Q: What does rigid-ion Morse (force field) give for Si2GeO6 (space group C2) (+0.5% uniaxial strain along [010])?
A: The volume is 13.8 Å³/atom.

Q: What does MACE-MPA-0 (machine-learned potential) give for PtLi (space group Pm-3m)?
A: The volume is 12.9 Å³/atom.
Experimentally, PtLi (P-6m2) has a volume of 13.62 Å³/atom (diffraction).

Q: What does MACE-MPA-0 (machine-learned potential) give for NiCu7 (space group Cmmm) (at 8 GPa)?
A: The volume is 11.3 Å³/atom.

Q: What does PBEsol give for Au2Mn (space group I4/mmm)?
A: The volume is 16.1 Å³/atom.

Q: What does LDA give for VTaSi2 (space group Pmmm) (at 20 GPa)?
A: The volume is 12.7 Å³/atom.

Task: estimate the r²SCAN result for MoW2Si6 (space group C222) (-1.6% biaxial strain in the (100) plane).
Answer: volume 13.0 Å³/atom

Task: estimate the PBE result for zinc-blende SiC (+1% biaxial strain in the (001) plane).
Answer: volume 10.6 Å³/atom
Experimentally, unstrained SiC (F-43m) has a volume of 10.35 Å³/atom (diffraction).

Q: What does PET-OMAD-S (machine-learned potential) give for SnSi5C6 (space group Cm) (-1.2% biaxial strain in the (001) plane)?
A: The volume is 11.0 Å³/atom.

Task: estimate the PBE result for Ni2Co2GeSi3 (space group Pm).
Answer: volume 12.3 Å³/atom

Task: estimate the MACE-MPA-0 (machine-learned potential) result for NbHf2TiSi8 (space group Pmm2).
Answer: volume 15.4 Å³/atom

Task: estimate the PBEsol result for RuV3O8 (space group Pmmm).
Answer: volume 9.7 Å³/atom

Q: What does PBE+D3(BJ) give for 1T-TiSe2?
A: The volume is 20.5 Å³/atom.
In experiments on it, the volume is 21.60 Å³/atom (diffraction).

Task: estimate the PBE+D3(BJ) result for wurtzite ZnTe (space group P63mc).
Answer: volume 28.5 Å³/atom
Measurements on it find a volume of 27.59 Å³/atom (diffraction).

Task: estimate the TPSS result for MgGeN2 (space group P3m1) (-1.5% uniaxial strain along [0001]).
Answer: volume 11.9 Å³/atom

Q: What does PBEsol give for In5PAs4 (space group Cm) (-3% biaxial strain in the (001) plane)?
A: The volume is 26.8 Å³/atom.

Q: What does PBE give for Cs4SnPI3 (space group P-6m2)?
A: The volume is 58.6 Å³/atom.